Calculated properties

RbTl2SF [P21/m] by r2SCAN+rVV10 -> cell volume per atom 27 Å^3/atom
Ba2AcSbO6 [C2/m] by r2SCAN meta-GGA -> cell volume per atom 17 Å^3/atom
La2Cu2Ga3 [C2/m] by r2SCAN meta-GGA -> cell volume per atom 20 Å^3/atom
Tl2SnClF5 [I4mm] by r2SCAN+rVV10 -> cell volume per atom 19 Å^3/atom
TaSe2 [C2/m] by r2SCAN+rVV10 -> cell volume per atom 22 Å^3/atom; vs experiment: TaSe2 (P63/mmc): volume 21.75 Å³/atom (diffraction)
Am2GeMoO8 [I-4] by r2SCAN meta-GGA -> cell volume per atom 13 Å^3/atom
Ni(O2)F [C222_1] by r2SCAN+U -> cell volume per atom 10 Å^3/atom
C8H5Br3FNO [P-1] by r2SCAN+rVV10 -> cell volume per atom 13 Å^3/atom; vs experiment: volume 14.17 Å³/atom (296 K, diffraction)
ordered Ba0.5Ca0.5Se [R3m] by r2SCAN+rVV10 -> cell volume per atom 31 Å^3/atom
Er5Tl3 [P63/mcm] by r2SCAN meta-GGA -> cell volume per atom 28 Å^3/atom
Ag2AmBr8 [C2/m] by r2SCAN+rVV10 -> cell volume per atom 33 Å^3/atom
YSc2In9 [P4/mmm] by r2SCAN meta-GGA -> cell volume per atom 23 Å^3/atom
Ca4AgZn3 [R-3m] by r2SCAN meta-GGA -> cell volume per atom 25 Å^3/atom
RbLiAmO3 [Cmcm] by r2SCAN meta-GGA -> cell volume per atom 16 Å^3/atom
In2NpBr6 [P2_1/c] by r2SCAN+U -> cell volume per atom 37 Å^3/atom
LaCu2GaSi [P4/nmm] by r2SCAN meta-GGA -> cell volume per atom 18 Å^3/atom
Ba3CuFe2O9 [C2/m] by r2SCAN+U -> cell volume per atom 13 Å^3/atom
Zr5PtGa2 [I4/mcm] by r2SCAN meta-GGA -> cell volume per atom 20 Å^3/atom
SrMgPt2In [I-4m2] by r2SCAN meta-GGA -> cell volume per atom 22 Å^3/atom
WN2 [Fd-3m] by r2SCAN meta-GGA -> cell volume per atom 26 Å^3/atom; vs experiment: WN2 (R-3m): volume 13.18 Å³/atom (diffraction)
ordered Sr0.75Ca0.25Ag [Pm] by r2SCAN meta-GGA -> cell volume per atom 30 Å^3/atom
SrGaOsO6 [P312] by r2SCAN meta-GGA -> cell volume per atom 14 Å^3/atom
Ca4Ag5Si3 [Cm] by r2SCAN meta-GGA -> cell volume per atom 21 Å^3/atom
Y2SnBi [Cmcm] by r2SCAN+rVV10 -> cell volume per atom 29 Å^3/atom
Ag5Br4Cl2 [C2/m] by r2SCAN+rVV10 -> cell volume per atom 25 Å^3/atom
Zr2Cr3Si [Cmcm] by r2SCAN meta-GGA -> cell volume per atom 16 Å^3/atom
ScCuAg2 [I-4m2] by r2SCAN meta-GGA -> cell volume per atom 17 Å^3/atom
CaAg2SnS4 [I222] by r2SCAN meta-GGA -> cell volume per atom 24 Å^3/atom
RbSr2IO6 [P21/c] by r2SCAN meta-GGA -> cell volume per atom 16 Å^3/atom
ordered Pd3Te0.5Se0.5 [Amm2] by r2SCAN meta-GGA -> cell volume per atom 17 Å^3/atom
Sr3Zn8Ga3 [C2/m] by r2SCAN meta-GGA -> cell volume per atom 20 Å^3/atom
Ta3Mo2 [I4/mmm] by r2SCAN meta-GGA -> cell volume per atom 17 Å^3/atom